Calculated properties

ordered Zr0.25Ti0.75O2 [Cmmm], neutral Zr vacancy, simulation box of 48 atoms | DFT-LDA (remark: doubtful: the moment doesn't fit the electron count, so bands are partly filled on this k-mesh) | calculated widest gap near the Fermi level 1.959 eV | calculated gap between filled and empty levels 0.000 eV
ordered W0.5Mo0.5Ru3 [P-6m2], neutral Ru vacancy (site 2 of 2), 24-atom supercell, referenced to the pure elements | PET-OMat-S (machine-learned potential) | defect formation energy 2.5 eV
ordered In0.5Ga0.5S (100) [Pmn21], 3.8 Å slab | rev-vdW-DF2 | ionization energy 5.6 eV
fluorite-type barium chloride (111), 16.7 Å slab | DFT (PBEsol) | ionization energy 7.1 eV
ordered Mg0.5Zn0.5O [Cmmm] | SevenNet-l3i5 (machine-learned potential) | energy of formation -2.0 eV/atom
Al8P7Sb [Cm] | DFT-LDA (remark: doubtful: it includes the strain energy of another functional's geometry) | energy of formation -0.5 eV/atom
magnesium metasilicate (MgSiO3) [C2/m] | DFT (PBEsol) | hole mass (harmonic mean over directions) 2.563 m_e | shear modulus (Hill average) 84.71 GPa | Young's modulus (Hill average) 210.6 GPa | Poisson's ratio (Hill average) 0.243 | longitudinal speed of sound in a polycrystal 8.662 km/s; vs experiment: MgSiO3 (Pbca): Poisson's ratio 0.215 (295 K, Voigt-Reuss-Hill average of measured elastic constants); MgSiO3 (perovskite, Pnma): shear modulus 184.2 GPa (298 K, Voigt-Reuss-Hill average), longitudinal speed of sound 10.88 km/s (298 K); MgSiO3 (phase not stated): Young's modulus 90 GPa (ceramic)
PdNiSi2 (010) [Pmn21], 16.1 Å slab | DFT (r2SCAN) | density of states within about 0.2 eV of the Fermi level 0.367 states/eV per atom
ordered InSe0.5S0.5 [R3m], atomically thin sheet, 1-layer-thick film | HSE06@PBE | calculated band gap 2.5 eV
Ni [Fm-3m], (001) surface, 15.8 Å film | DFT (r2SCAN) | surface energy 2.6 J/m2; vs experiment: Ni (Fm-3m): mean surface energy 1.86 J/m²
Ga2NAs (11-20) [R3m], 5.4 Å slab | DFT (PBEsol) | mean distance to the nearest neighbour 2.041 Å | distance between the film's outermost nuclei 4.531 Å | shortest distance between two atoms 1.869 Å
ScZrRu3Ni3 [P-4m2] | MS2 | density of states within about 0.4 eV of the Fermi level 0.916 states/eV per atom
InGa3Te2Se2 [P3m1], neutral In-on-Te antisite defect (next to 3 Ga), 32-atom supercell, referenced to the pure elements | PBE+D3 (remark: doubtful: it includes the strain energy of another functional's geometry) | defect formation energy 1.8 eV
NaLiNb2O6 [R3], neutral Na vacancy, 40-atom cell | DFT (PBE) (remark: doubtful: the moment doesn't fit the electron count, so bands are partly filled on this k-mesh) | net spin moment of the cell 0.897 μB | largest spin moment on one atom 0.057 μB
TiHfCN [R3m], (11-20) surface, 4.7 Å film | DFT (PBEsol) | mean distance to the nearest neighbour 2.099 Å | distance between the film's outermost nuclei 3.228 Å | shortest distance between two atoms 2.074 Å
ordered Sn0.5Ge0.5O2 (110) [I41md], 4.7 Å slab | hybrid DFT (HSE06) | ionization energy 9.4 eV